DFT results

Task: estimate the DFT-r2SCAN result for SrMgPt4Sn2 (R-3m) (+0.5% uniaxial strain along [0001]).
Answer: calculated band gap 0.00 eV

Q: What does DFT-r2SCAN give for ordered TlBr₀.₈I₀.₂ (C2/m, monoclinic)?
A: The volume is 38.4 Å³ per atom.

Task: estimate the DFT-r2SCAN result for Sn₄Ge₇C₅ (Pm, monoclinic).
Answer: volume 18.6 Å³ per atom

Task: estimate the SCAN0 result for GaAsO4 (C2221).
Answer: calculated smallest direct gap 6.668 eV

Task: estimate the PET-OMat-S (machine-learned potential) result for Fe₅Ge (P-3m1, trigonal) ((11-20) biaxial strain, ε_∥ = +1%, ε_⊥ = 0).
Answer: energy relative to the unstrained cell 2.373 meV/atom and mean in-plane stress, positive in tension 3.193 GPa

Task: estimate the DFT-HSE06 result for Cu₂ZnSiTe₂Se₂ (Fmm2, orthorhombic) (at a pressure of 8 GPa).
Answer: calculated band gap 1.07 eV

Task: estimate the DFT-PBEsol result for NpIr₂Si₂ (P4/nmm, tetragonal) (+2.25% uniaxial strain parallel to [001]) (remark: not the ground state).
Answer: calculated band gap 0.00 eV

Q: What does DFT-PBEsol give for iron thiochromite (Fd-3m, cubic) (uniaxially strained by +1% along [001], zero transverse strain)?
A: The mean distance to the nearest neighbour is 2.268 Å, the shortest distance from Cr to its first shell of neighbours is 2.362 Å and the longest distance from Cr to its first shell of neighbours is 2.369 Å.

Q: What does r2SCAN+D3(BJ) give for C₁₂H₁₀Cl₂ZnN₂O₄ (P-1, triclinic) (at the lattice parameters of C₁₂H₁₀Cl₂HgN₂O₄)?
A: The hole mass (harmonic mean over directions) is 3.599 m_e.

Task: estimate the rSCAN result for CdGeTeO₆ (P-31m, trigonal) (remark: doubtful: it includes the strain energy of another functional's geometry).
Answer: formation energy -1.27 eV per atom

Task: estimate the MACE-MPA-0 (machine-learned potential) result for ordered Mg₀.₄Zn₀.₆Se₀.₈Te₀.₂ (Imm2, orthorhombic).
Answer: formation energy -0.86 eV per atom

Q: What does DFT-PBEsol give for Y₃NiAl₃Ge₂ (P-62m, hexagonal)?
A: The formation energy is -0.80 eV per atom.

Task: estimate the AM05 result for Sn₂BO₃Br (P321, trigonal).
Answer: hole mass (harmonic mean over directions) 1.019 m_e, shear modulus (Hill average) 15.11 GPa, Young's modulus (Hill average) 39.31 GPa, elastic constant C11 76.00 GPa and elastic constant C12 46.27 GPa

Q: What does rev-vdW-DF2 give for Ti₃SSe₅ (Cm, monoclinic) (at the lattice parameters of Sn₃SSe₅) (remark: doubtful: the gap is so narrow that the bands may be crossed or inverted)?
A: The calculated band gap is 0.10 eV.

Q: What does DFT-HSE06 give for NaBi2TaO6 (R3) (R3 order with 46% unlike pairs)?
A: The energy relative to the R3 order with 100% unlike pairs is 38.29 meV/atom.

Q: What does DFT-PBEsol give for UAuCu4 (F-43m) (+0.8% uniaxial strain along [001]) (remark: not the ground state; doubtful: a reported test of magnetic order or of stability may not show what is said of it)?
A: The largest spin moment on one atom is 0.000 μB.

Q: What does MACE-MPA-0 (machine-learned potential) give for Rb₂CdGeTe₄ (I-42m, tetragonal)?
A: The lowest optical phonon at the zone centre (negative if imaginary) is 22.28 cm⁻¹.

Task: estimate the HSE03 result for WVTe₄ (Cm, monoclinic).
Answer: calculated band gap 0.00 eV

Task: estimate the HSEsol result for AlCoNiCu (Pmmm).
Answer: calculated band gap 0.00 eV

Q: What does DFT-PBEsol give for La₂ScAlO₆ (C2/m, monoclinic)?
A: The hole mass (harmonic mean over directions) is 1.453 m_e, the shear modulus (Hill average) is 86.53 GPa, the Young's modulus (Hill average) is 223.5 GPa, the Poisson's ratio (Hill average) is 0.292 and the longitudinal speed of sound in a polycrystal is 6.874 km/s.

Task: estimate the DFT-PBEsol result for Tl₂NaSmCl₆ (Fm-3m, cubic).
Answer: lowest optical phonon at the zone centre (negative if imaginary) -71.29 cm⁻¹

Task: estimate the optB88-vdW result for V3Zn (Pm-3m) (spins ferromagnetic) (remark: doubtful: it includes the strain energy of another functional's geometry).
Answer: formation energy 0.07 eV per atom

Q: What does vdW-DF-C09 give for CsScH₂P₂O₈ (P2₁/c, monoclinic) (+3% uniaxial strain parallel to [100])?
A: The mean electron effective mass is 5.09 electron masses.

Q: What does DFT-HSE06 give for BiNi₂GaO₆ (R3, rhombohedral)?
A: The lattice constant a is 5.134 Å, the lattice constant c is 13.97 Å, the density is 7.686 g/cm³, the mean distance to the nearest neighbour is 1.942 Å, the shortest distance from Ni to its first shell of neighbours is 1.850 Å and the longest distance from Ni to its first shell of neighbours is 2.178 Å.

Q: What does HLE17 give for CaCdZnSe₃ (Imm2, orthorhombic)?
A: The mean electron effective mass is 0.25 electron masses.

Task: estimate the MACE-MPA-0 (machine-learned potential) result for SrTlO₃ (Pm-3m, cubic).
Answer: bulk modulus 93 GPa

Q: What does DFT-r2SCAN give for W₂Nb₃Ni (Pmmm, orthorhombic)?
A: The density of states within about 0.2 eV of the Fermi level is 0.824 states/eV per atom.

Q: What does DFT-r2SCAN give for Mn3Pt5 (P4/mmm) (remark: not the ground state)?
A: The density of states within about 0.2 eV of the Fermi level is 0.465 states/eV per atom, the spin polarisation near the Fermi level is 18.79 %, the shear modulus (Hill average) is 72.61 GPa, the Young's modulus (Hill average) is 193.7 GPa, the elastic constant C11 is 321.3 GPa and the elastic constant C12 is 104.2 GPa.

Q: What does DFT-HSE06 give for Li₄CdN₂ (C2/m, monoclinic) (+1.2% equibiaxial strain in (0001)) (remark: doubtful)?
A: The mean electron effective mass is 0.56 electron masses.

Task: estimate the MACE-MPA-0 (machine-learned potential) result for Ba₂SiO₂S₂ (P2₁/m, monoclinic).
Answer: bulk modulus 36 GPa

Task: estimate the DFT-PBEsol result for 2H-barium nickel trioxide (P6₃/mmc, hexagonal) (+1% equibiaxial strain in (0001)).
Answer: volume 13.1 Å³ per atom
When unstrained BaNiO3 (P63/mmc) is measured, the volume is 13.20 Å³/atom (diffraction).

Q: What does LDA (VWN) give for MgMnRhPt (F-43m)?
A: The net magnetic moment is 1.07 μB per atom.